Calculated properties

| Formula | Symmetry | Case | Functional | Remark | Result | experiment |
|---|---|---|---|---|---|---|
| hexagonal MnAl5 | P-62m, hexagonal | - | LDA | doubtful: it includes the strain energy of another functional's geometry | formation energy from the elements -0.1 eV per atom | - |
| rhombohedral MnFe3Si4 | R3, rhombohedral | substitutional Ge impurity at the Si site (Ge_Si) (next to 6 Fe, 1 Mn and 6 Si), 1 in 16 | HSE06 | doubtful | ΔE_sub 0.4 eV | - |
| Lu4Ru7Ge6 | Im-3m | neutral Ru-on-Lu antisite, 34-atom cell | HISS | - | density of electronic states g(E) within roughly 0.4 eV on either side of the Fermi level 0.357 states/eV per atom | - |
| TaVO5 | Pnma | Cd substituting for V, 1 in 4 | BLYP | - | cell spin magnetic moment 3 μB; maximum local spin moment 1.033 μB | - |
| PbSnSe2 | R3m | sheet, 4 layers | r2SCAN+rVV10 | - | cleaving energy 1.2 J/m^2 | - |
| orthorhombic FeAsO4 | Pmn2_1, orthorhombic | - | TASK | not the ground state | maximum local spin moment 4.279 μB | FeAsO4 (P21/c): ordered moment 4.01 μB (for Fe, 4.2 K, time-of-flight neutron powder diffraction) |
| Zr2Co2Sn | - | (100) thin film, about 11 Å thick (on the ordered crystal's own axes), with Ir for the outermost Co | SOGGA | - | density of electronic states g(E) within roughly 0.2 eV on either side of the Fermi level 0.666 states/eV per atom | - |
| tetragonal ZrPdIn5 | P4/mmm, tetragonal | neutral Zr antisite on the Pd site (Zr_Pd), 28-atom cell, from the pure elements | PBEsol | - | E_f 1.6 eV | - |
| tetragonal Sc3SnO | P4/mbm, tetragonal | (100) slab, 12.3 Å film | r²SCAN | - | density of electronic states g(E) within roughly 0.2 eV on either side of the Fermi level 0.902 states/eV per atom | - |
| TiTa2NbC4 | P4/mmm | - | r2SCAN+SOC | doubtful | density of electronic states g(E) within roughly 0.2 eV on either side of the Fermi level 0.331 states/eV per atom | - |
| orthorhombic Zr2TiIr2In3 | Amm2, orthorhombic | substitutional Ta impurity at the Zr site (Ta_Zr), 1 in 6 | r²SCAN | - | density of electronic states g(E) within roughly 0.4 eV on either side of the Fermi level 0.422 states/eV per atom | - |
| rhombohedral HgGa4As4S | R3m, rhombohedral | (11-20) slab, 6.0 Å film | r²SCAN | - | ionization energy 5.5 eV | - |
| triclinic Au6Ag15Zn10Ni2 | P1, triclinic | far pair | r²SCAN | - | shortest Ni–Ni distance 4.831 angstrom | - |
| trigonal IrAl2 | P31m, trigonal | substitutional Sn impurity at the Al site (Sn_Al) (13-fold site), 1 in 36 | PET-OMat-S (machine-learned potential) | - | ΔE_sub 1.4 eV | - |
| Ga3AlPSb3 | - | (11-20) thin film, about 8 Å thick (on the ordered crystal's own axes) | HSE06 | - | theoretical Eg^dir 1.758 eV | - |
| hexagonal Hf3AuCu2Zn3 | P-62m, hexagonal | (10-10) slab, 6.0 Å film | optB88-vdW | - | electron work function 3.6 eV | - |